DFT results

r²SCAN gives AgTaO3 [Pmmm] a heat of formation of -2.13 eV per atom.

r²SCAN gives TlBi₃O₄I₂ [Amm2] a magnetic moment per atom of 0.00 μ_B/atom.

vdW-DF-cx predicts that TlTaS₂ [P6̄m2] has a density of 8.65 g/cc, a signed distance to the hull of all other phases (positive above) of 21 meV/atom and a density of states at the Fermi level of 0.40 per eV per atom.

r²SCAN+D4 predicts that Lu₂BiSbO₆ [R3] has a magnetic moment per atom of 0.00 μ_B/atom.

HSE06 predicts that Y₂SiO₄Se [Pbcm] has a magnetic moment per atom of 0.00 μ_B/atom.

r²SCAN predicts that Ta₂Nb₃ [Fmmm] has a magnetic moment per atom of 0.00 μ_B/atom.

HSE06 gives CsLaSe₂ [R3̄m] a calculated direct band gap of 3.24 eV.

r²SCAN gives CsLa(SeO₄)₂ [P2₁/c] an ion-clamped dielectric constant of 2.84, a lowest zone-center optical phonon frequency of 34 1/cm and a maximum zone-center phonon frequency with LO-TO splitting of 926 1/cm.

PBEsol gives CaPd₂P₂ [I4/mmm] a logarithmic average phonon frequency ω_log of 15.6 meV, a clean-limit London penetration depth of 46 nm, a superconducting coherence length in the clean limit of 1728 nm and a λ × mean-squared phonon energy of 193 meV².

r²SCAN gives Y₃Al₅O₁₂ garnet a volume of 10.8 A^3/atom. In experiments on Y3Al5O12 (Ia-3d), the volume is 10.83 Å³/atom (diffraction).

r²SCAN predicts that Li2TeO4 [P4122] (temperature: 300) has a lattice contribution to the thermal conductivity at 300 K, maximized over direction (Boltzmann equation, r2SCAN functional) of 4.02 W/(m·K), a lattice contribution to the thermal conductivity at 300 K (directional average, single isotope per element, r2SCAN + BTE) of 4.06 W/(m·K), a four-phonon (4ph) share of scattering among the phonons responsible for heat transport at 300 K from the Peierls–Boltzmann equation in r2SCAN of 6 % and a Λ50 at 300 K (phonon BTE, r2SCAN) of 38.7 nm.

r²SCAN+rVV10 gives Si₂P₄O₃F₂ [P1̄] a magnetic moment per atom of 0.00 μ_B/atom.

r²SCAN gives Pb₂WO₅ [C2/m] an energy separation between the highest and second-highest valence bands at the VBM k-point of 0.35 eV, a minimum interband spacing to the next-higher band over near-edge electron states of 0.55 eV and a minimum energy spacing between the highest and second-highest valence bands near the band edge of 0.22 eV.

r²SCAN gives MgTa₂S₄ [Imm2] a magnetic moment per atom of 0.00 μ_B/atom.

the Bethe-Salpeter equation (on r²SCAN's bands) predicts that Rb₅(NO₂)(OH)₄ [P1] has a Bethe-Salpeter binding energy Eb of the first singlet exciton of 3.714 eV and a singlet-triplet splitting of the lowest excitons of 1102.4 meV.

Boltzmann equation in r²SCAN predicts that ScTaO₄ [I4̄m2] (temperature: 300) has a BTE-calculated mean phonon thermal conductivity κph at 300 K using the r²SCAN functional of 12.51 W/(m·K).